Calculated properties

rhombohedral Hg1 Ni1 O8 Pt3 (R-3m, no. 166)
functional: r²SCAN+U
cell volume per atom: 13.2 Å^3/atom

KInF3 (P21/c)
functional: r²SCAN+rVV10
cell volume per atom: 17.8 Å^3/atom

KAc2Te3 (P63/mmc)
functional: r²SCAN+rVV10
cell volume per atom: 39.5 Å^3/atom

Zn2ZrON2 (P63mc)
functional: DFT-HSE06
cell volume per atom: 12.2 Å^3/atom

GaSCl (R3m)
functional: HSE06+D3
cell volume per atom: 22.9 Å^3/atom

monoclinic F23 I1 P8 Pt2 (Cm, no. 8)
functional: HSE06+D3
cell volume per atom: 18.0 Å^3/atom

trigonal C3 Hf2 Hg2 Zr2 (P-3m1, no. 164)
functional: DFT-r2SCAN
cell volume per atom: 16.0 Å^3/atom

orthorhombic Hf2 N4 Th1 (Pnma, no. 62)
functional: r²SCAN+rVV10
cell volume per atom: 13.1 Å^3/atom

Li3VSe4 (P-43m)
functional: r²SCAN+rVV10
cell volume per atom: 28.2 Å^3/atom

monoclinic B13 Li3 N13 (Pm, no. 6)
functional: r²SCAN+rVV10
cell volume per atom: 8.9 Å^3/atom

orthorhombic Al1 Ga1 P2 (Pmc2_1, no. 26)
functional: DFT-HSE06
cell volume per atom: 20.5 Å^3/atom

monoclinic Bi2 Cs4 S1 (C2/m, no. 12)
functional: r²SCAN+rVV10
cell volume per atom: 43.9 Å^3/atom

monoclinic Ga2S3
functional: DFT-r2SCAN
cell volume per atom: 22.0 Å^3/atom
measured: volume = 21.34 Å³/atom (294 K, diffraction)

orthorhombic Ba1 Ca1 Ru4 Si4 Y1 (Cmmm, no. 65)
functional: DFT-r2SCAN
cell volume per atom: 21.0 Å^3/atom

rhombohedral Ca5 Pt2 (R-3m, no. 166)
functional: DFT-r2SCAN
cell volume per atom: 34.1 Å^3/atom

trigonal As2 C2 Ta1 V2 (P-3m1, no. 164)
functional: DFT-PBEsol
cell volume per atom: 12.7 Å^3/atom

hexagonal Ga1 La3 Mn1 Se7 (P6_3, no. 173)
functional: r²SCAN+rVV10
cell volume per atom: 25.6 Å^3/atom
measured: volume = 25.68 Å³/atom (293 K, diffraction)

tetragonal Ag2 Be1 O4 (P4/nmm, no. 129)
functional: r²SCAN+rVV10
cell volume per atom: 11.7 Å^3/atom

cubic Ac1 O1 (Fm-3m, no. 225)
functional: DFT-r2SCAN
cell volume per atom: 19.3 Å^3/atom

L12 ZrPt3
functional: DFT-r2SCAN
cell volume per atom: 16.3 Å^3/atom
measured: volume = 15.88 Å³/atom (diffraction)

orthorhombic Nb2 S3 (Pnma, no. 62)
functional: DFT-r2SCAN
cell volume per atom: 18.4 Å^3/atom

monoclinic Be4 Cd1 Te5 (C2, no. 5)
functional: r²SCAN+rVV10
cell volume per atom: 24.5 Å^3/atom

monoclinic In2 Ni1 Te24 Zn21 (Pm, no. 6)
functional: DFT-r2SCAN
cell volume per atom: 28.9 Å^3/atom

Hf3Pb2N2 (R-3m)
functional: DFT-r2SCAN
cell volume per atom: 18.5 Å^3/atom